First-principles data

Crystal, Space group, Case, Method, Remark, Result, experiment
Sn2HfF8, -, "neutral vacant Sn site in a sheet, 33-atom cell", HSE, -, calculated widest DOS gap near the Fermi level E_F 5.562 eV; calculated E_gap (HOMO-LUMO) 5.562 eV, -
monoclinic In3N2P, "Cc, monoclinic", -, HSE, -, calculated widest DOS gap near the Fermi level E_F 0.330 eV; calculated E_gap (HOMO-LUMO) 0.330 eV, -
orthorhombic Zn3WN4, "Pmn2_1, orthorhombic", -, DFT-LDA, -, calculated widest DOS gap near the Fermi level E_F 2.602 eV; calculated E_gap (HOMO-LUMO) 2.602 eV, "band gap 4.0 eV (powder, diffuse reflectance)"
cubic Co4B6O13, "I-43m, cubic", "substitutional N on the O site (4-fold site), 1 in 26", r²SCAN+rVV10, "not the ground state; doubtful: the run may have ended in a false, metastable or unconverged electronic or spin state", calculated widest DOS gap near the Fermi level E_F 1.425 eV; calculated E_gap (HOMO-LUMO) 0.000 eV, -
orthorhombic SrHfO3, "Pnma, orthorhombic", -, HSE, -, calculated widest DOS gap near the Fermi level E_F 5.860 eV; calculated E_gap (HOMO-LUMO) 5.860 eV, "SrHfO3 (Pnma): band gap 6.1 eV (film, spectroscopic ellipsometry)"
tetragonal AgInSnTe4, "I-4, tetragonal", "substitutional Ga on the Sn site, 1 in 5", DFT-LDA, -, calculated widest DOS gap near the Fermi level E_F 0.448 eV; calculated E_gap (HOMO-LUMO) 0.000 eV, -
orthorhombic Zn4S2SeTe, "Pmm2, orthorhombic", "neutral antisite S on the Te sublattice, 32-atom cell", mTASK, -, calculated widest DOS gap near the Fermi level E_F 2.862 eV; calculated E_gap (HOMO-LUMO) 2.862 eV, -
BiSO, I4/mmm, "neutral Bi vacancy, 30-atom cell", DD-RSH-CAM, doubtful, calculated widest DOS gap near the Fermi level E_F 1.043 eV; cell spin magnetic moment 1 μ_B; highest spin moment of any atom 0.062 μ_B, -
triclinic CaGe2O5, "P-1, triclinic", "substitutional Ir on the Ge site (site 3 of 3), 1 in 8", MS-B86bl, -, calculated widest DOS gap near the Fermi level E_F 0.873 eV; calculated E_gap (HOMO-LUMO) 0.873 eV, -
rhombohedral Ca2LaBiO6, "R-3, rhombohedral", "substitutional S on the O site, 4.17% S", HISS+SOC, -, calculated widest DOS gap near the Fermi level E_F 3.885 eV; calculated E_gap (HOMO-LUMO) 3.885 eV, -
RbMnI3, P-1, -, DD-RSH-CAM, -, calculated widest DOS gap near the Fermi level E_F 5.666 eV; calculated E_gap (HOMO-LUMO) 5.666 eV; highest spin moment of any atom 4.657 μ_B, -
cubic Sr2AlNbO6, "Fm-3m, cubic", -, DD-r²SCANH, -, calculated widest DOS gap near the Fermi level E_F 5.264 eV; calculated E_gap (HOMO-LUMO) 5.264 eV, -
cubic perovskite SrSiO3, -, "neutral antisite Sr on the Si sublattice, 40-atom cell", r²SCAN+rVV10, -, calculated widest DOS gap near the Fermi level E_F 5.838 eV; calculated E_gap (HOMO-LUMO) 0.000 eV, -
orthorhombic SrScAgSSe2, "Cmcm, orthorhombic", "neutral vacant Sc site, 36-atom cell", r²SCAN, -, calculated widest DOS gap near the Fermi level E_F 0.845 eV; calculated E_gap (HOMO-LUMO) 0.000 eV, -
Zn7S6Se, Imm2, "neutral Zn vacancy (site 2 of 4), 28-atom cell", r²SCAN, -, calculated widest DOS gap near the Fermi level E_F 2.490 eV; calculated E_gap (HOMO-LUMO) 0.000 eV, -
trigonal Ge3Si, "P3, trigonal", "neutral vacant Si site (site 2 of 3), 72-atom cell", HSE, doubtful, calculated widest DOS gap near the Fermi level E_F 0.243 eV, -
CdZn3STe3, Pmm2, -, HSE, -, calculated widest DOS gap near the Fermi level E_F 1.471 eV; calculated E_gap (HOMO-LUMO) 1.471 eV, -
Mg2RuH4, Cmcm, "Sr substituting for Mg, 1 in 16", DFT-LDA, -, calculated widest DOS gap near the Fermi level E_F 0.764 eV; calculated E_gap (HOMO-LUMO) 0.764 eV, -
K2NiF4-type Ca2SiO4, "I4/mmm, tetragonal", "substitutional Cu on the Ca site, 1 in 10", GGA-PBEsol, -, calculated widest DOS gap near the Fermi level E_F 3.541 eV; calculated E_gap (HOMO-LUMO) 0.225 eV, -
tetragonal Cs3Au2I, "P4/mmm, tetragonal", -, HSE, -, calculated widest DOS gap near the Fermi level E_F 1.960 eV; calculated E_gap (HOMO-LUMO) 1.960 eV, -
beta-BeO, -, "substitutional H on the O site, 1 in 32", r²SCANh, -, calculated widest DOS gap near the Fermi level E_F 5.549 eV; calculated E_gap (HOMO-LUMO) 2.682 eV; cell spin magnetic moment 1 μ_B; highest spin moment of any atom 0.148 μ_B, undoped BeO (adamantine): band gap 10.5 eV (300 K)
MgCdHg3S5, R3m, "Se substituting for S (next to 1 Cd and 3 Hg), 1 in 20", DD-PBE0, -, calculated widest DOS gap near the Fermi level E_F 0.925 eV; calculated E_gap (HOMO-LUMO) 0.925 eV, -
rhombohedral AgInSe2, "R-3m, rhombohedral", -, HSE, -, calculated widest DOS gap near the Fermi level E_F 0.314 eV; calculated E_gap (HOMO-LUMO) 0.314 eV, AgInSe2 (I-42d): band gap 1.18 eV
rhombohedral Pb7Se6Te, "R-3m, rhombohedral", -, r²SCAN, -, calculated widest DOS gap near the Fermi level E_F 0.705 eV; calculated E_gap (HOMO-LUMO) 0.705 eV, -